First-principles data

covellite cupric sulfide (space group P6_3/mmc, No. 194), phosphorus on the sulfur site (P(S)) (4-fold site), x_P = 5.56% / r²SCAN / cell length a: 3.767 Å / length of lattice vector c: 16.35 Å / average distance from the dopant site to its 4 nearest neighbors: 2.213 Å / atomic volume change ΔΩ/Ω0: -0.251 %
Cu2ZnSiSe2Te2 (space group Fmm2, No. 42) / GGA-PBEsol / cell length a: 8.049 Å / b: 8.161 Å / length of lattice vector c: 11.35 Å
ZrNbZn6 (space group P4/mmm, No. 123) / r²SCAN / cell length a: 3.970 Å / length of lattice vector c: 7.926 Å
SrMg5Y4 (space group P4/mmm, No. 123) / r²SCAN / cell length a: 3.870 Å / length of lattice vector c: 19.62 Å
Ni2B (space group Fm-3m) / r²SCAN / cell length a: 4.816 Å
TaW3SSe7 (space group Cm, No. 8) / r2SCAN+D3(BJ) / cell length a: 26.43 Å / b: 3.318 Å / length of lattice vector c: 5.756 Å
La4CoCl5 (space group C2/m, No. 12) / r²SCAN / cell length a: 17.48 Å / b: 4.465 Å / length of lattice vector c: 8.544 Å / mass density: 4.273 g cm⁻³ / mean nearest-neighbour distance: 2.756 Å / angle between the a and c axes of the conventional cell: 112.6 degrees
AuAg3 (space group Pnma), Hg substituting for Au, 1 in 8 / r²SCAN / cell length a: 5.007 Å / b: 9.551 Å / length of lattice vector c: 5.841 Å / average distance from the dopant site to its 12 nearest neighbors: 2.934 Å / atomic volume change ΔΩ/Ω0: 0.665 %
Sr3Ag2Zn2P4 (space group P-3m1, No. 164), tellurium on the phosphorus site (Te(P)) (3-fold site), substituted fraction x = 1/12 / r²SCAN / cell length a: 4.350 Å / length of lattice vector c: 15.35 Å / average distance from the dopant site to its 3 nearest neighbors: 2.725 Å / atomic volume change ΔΩ/Ω0: 2.640 %
Pt2Sn3 (space group P6_3/mmc, No. 194), germanium on the platinum site (Ge(Pt)), x_Ge = 6.25% / r²SCAN / cell length a: 4.403 Å / length of lattice vector c: 13.01 Å / average distance from the dopant site to its 8 nearest neighbors: 2.889 Å / atomic volume change ΔΩ/Ω0: 1.159 %
ZrTiPd (space group P4/mmm) / r²SCAN / cell length a: 3.189 Å / length of lattice vector c: 10.62 Å / mass density: 7.548 g cm⁻³ / mean nearest-neighbour distance: 2.823 Å / minimum atomic pair distance r_min: 2.744 Å
kusachiite (bismuth cuprate) / r²SCAN (remark: not the ground state) / cell length a: 8.497 Å / length of lattice vector c: 5.848 Å [experiment: a = 8.499, c = 5.8 Å (75 K, diffraction)]
Ti2TaRu4Al (space group R3m, No. 160), niobium on the tantalum site (Nb(Ta)), substituted fraction x = 1/4 / r²SCAN / cell length a: 4.342 Å / length of lattice vector c: 21.32 Å / average distance from the dopant site to its 8 nearest neighbors: 2.665 Å / atomic volume change ΔΩ/Ω0: 0.015 %
ferroelectric monopotassium phosphate, arsenic on the phosphorus site (As(P)), substituted fraction x = 1/4 / HSE06 / cell length a: 10.69 Å / b: 10.82 Å / length of lattice vector c: 7.083 Å / average distance from the dopant site to its 4 nearest neighbors: 1.691 Å / atomic volume change ΔΩ/Ω0: 2.049 %
lead tetroxide (Pb3O4) (space group Pbam, No. 55), boron on the oxygen site (B(O)) (4-fold site), substituted fraction x = 1/16 / HSE06 (remark: doubtful: the cell may not be fully relaxed) / cell length a: 7.301 Å / b: 10.06 Å / length of lattice vector c: 3.482 Å / average distance from the dopant site to its 4 nearest neighbors: 2.482 Å / atomic volume change ΔΩ/Ω0: 4.597 %
Cr3Ir (space group Pm-3n, No. 223) / r²SCAN / cell length a: 4.605 Å [experiment: a = 4.668 Å (A15)]
Mo3VTe8 (space group P-6m2, No. 187), selenium on the tellurium site (Se(Te)) (site 3 of 4), substituted fraction x = 1/24 / r2SCAN+rVV10 / cell length a: 3.546 Å / length of lattice vector c: 28.20 Å / average distance from the dopant site to its 3 nearest neighbors: 2.546 Å / atomic volume change ΔΩ/Ω0: -0.769 %
La5AgIn4 (space group P4/mmm, No. 123) / r²SCAN / cell length a: 3.779 Å / length of lattice vector c: 21.20 Å / mass density: 6.922 g cm⁻³ / mean nearest-neighbour distance: 3.393 Å / minimum atomic pair distance r_min: 3.320 Å
L12 CrPt3 / GGA-PBEsol / cell length a: 3.860 Å / mass density: 18.39 g cm⁻³ / mean nearest-neighbour distance: 2.730 Å / mean interatomic distance between platinum and its 12 nearest neighbouring atoms: 2.730 Å [experiment: a = 3.874 Å (quoted Cr-Cr distance along the cube edge)]
Nb14WPt (space group Cmmm) / r²SCAN / cell length a: 6.533 Å / b: 9.371 Å / length of lattice vector c: 9.193 Å
VMoAs4 (space group Cm) / r²SCAN / cell length a: 9.067 Å / b: 3.327 Å / length of lattice vector c: 7.559 Å
Sr2CaWO6 (space group P21/c), Ba substituting for Sr, 1 in 8 / r²SCAN / cell length a: 5.794 Å / b: 5.876 Å / length of lattice vector c: 10.04 Å / average distance from the dopant site to its 8 nearest neighbors: 2.789 Å / atomic volume change ΔΩ/Ω0: 0.977 %
zincblende magnesium selenide, platinum on the magnesium site (Pt(Mg)), substituted fraction x = 1/27 / r²SCAN / cell length a: 5.941 Å / average distance from the dopant site to its 4 nearest neighbors: 2.537 Å / atomic volume change ΔΩ/Ω0: -0.301 %
Mo3Zn (space group Pm-3n, No. 223), aluminum on the zinc site (Al(Zn)), substituted fraction x = 1/8 / r²SCAN / cell length a: 4.932 Å / average distance from the dopant site to its 12 nearest neighbors: 2.759 Å / atomic volume change ΔΩ/Ω0: 0.135 %